Simulation summary

Compound & Space group & System & Theory & Remark & Result & experiment \\
\hline
rhombohedral MnWF6 & #148 & - & r2SCAN & - & crystal density 5.17 g cm⁻³; energy relative to competing phases 59 meV/atom; cohesive energy Ec 4.77 eV/atom & - \\
tetragonal ThMn2AlGe & #107 & - & PBE & - & magnetization M 0.0 μB per atom & - \\
orthorhombic PbCu3O4 & #74 & - & r2SCAN & - & atomic volume 12 Å³ per atom & - \\
NaCdP & Pnma & - & HSE06 & - & atomic volume 21 Å³ per atom & - \\
trigonal potassium pentavanadate & #157 & - & r2SCAN+U & - & crystal density 3.02 g cm⁻³; energy relative to competing phases -12 meV/atom & - \\
AuBe5-type ZrNi5 & F-43m & - & phonons alone in PBEsol, with the spins held in order, at 300 K & - & ρph(300 K) 24.53 μΩ·cm; electronic mean free path ℓ (300 K, phonon scattering only) 5.0 nm & - \\
trigonal Bi2ZnO6 & #162 & - & r2SCAN+rVV10 & - & crystal density 8.48 g cm⁻³; energy relative to competing phases 154 meV/atom; cohesive energy Ec 3.66 eV/atom & - \\
monoclinic Ta2V3CoOs2 & #6 & - & r2SCAN & - & magnetization M 0.0 μB per atom & - \\
MgAl2H8 & P-3m1 & - & derived from G0W0 with the Bethe-Salpeter equation (from r2SCAN) & - & calculated absolute deviation of the optical gap from 5.2 eV 1.58 eV & - \\
trigonal CaY2C & #164 & spin-unpolarized & r2SCAN & - & crystal density 3.50 g cm⁻³; cohesive energy Ec 4.76 eV/atom; total DOS at the Fermi energy 1.034 per eV per atom & - \\
rhombohedral Bi2Ge3Te6 & #160 & start: r²SCAN & G0W0 from r2SCAN & - & minimum direct G0W0 band gap (r2SCAN starting point) 0.53 eV; lowest direct bandgap relative to the fundamental bandgap (one-shot GW from r2SCAN) 0.02 eV & Bi2Ge3Te6 (R-3m): band gap = 0.24 eV (0 K, intrinsic conductivity against temperature) \\
hexagonal Ti2O3(SO4) & #180 & - & HSE06 & - & E_form -2.4 eV/atom & - \\
orthorhombic LiMnFeO3 & #21 & - & r2SCAN+U & - & atomic volume 12 Å³ per atom & - \\
tetragonal Ni2Pd4CuZn & #139 & - & r2SCAN & - & energy relative to competing phases 59 meV/atom; total DOS at the Fermi energy 0.62 per eV per atom & - \\
TlBO3 & R-3c & - & PBE & - & magnetization M 0.0 μB per atom & - \\
hexagonal tantalum mononitride & #189 & - & r2SCAN & - & elastic shear modulus 199 GPa; tensile modulus 497 GPa & Young's modulus = 575.65 GPa (ε, 293 K) \\
monoclinic CaMgAu2 & #11 & - & r2SCAN & - & bulk modulus B 47 GPa & - \\
monoclinic Ca2CrOsO6 & #14 & - & r2SCAN+U & - & magnetization M 0.0 μB per atom & - \\
rhombohedral LiSr2Ir3 & #166 & - & r2SCAN & - & maximum magnetic moment on an individual atom 0.50 Bohr magnetons; magnetisation μ0M 0.13 T; absolute spin polarisation at the Fermi level 33 %; FM stabilisation energy against the most favourable competing order 0.0 meV per magnetic atom & - \\
Na3TlBi2 & I41/amd & - & r2SCAN & - & crystal density 6.79 g cm⁻³; energy relative to competing phases 27 meV/atom; cohesive energy Ec 2.00 eV/atom; total DOS at the Fermi energy 0.20 per eV per atom & - \\
MnNi2Pt & P4/mmm & - & r2SCAN & - & atomic volume 13 Å³ per atom & - \\
trigonal Sr2Cu3Fe3O8 & #147 & - & r2SCAN & the magnetic order is undecided & magnetization M 0.3 μB per atom & - \\
tetragonal LiSiBO4 & #82 & - & r2SCAN & - & crystal density 2.78 g cm⁻³; energy relative to competing phases 65 meV/atom; cohesive energy Ec 6.11 eV/atom & - \\
La4O4Te3I4 & P2 & - & r2SCAN+rVV10 & - & calculated band-gap energy 1.5 eV & - \\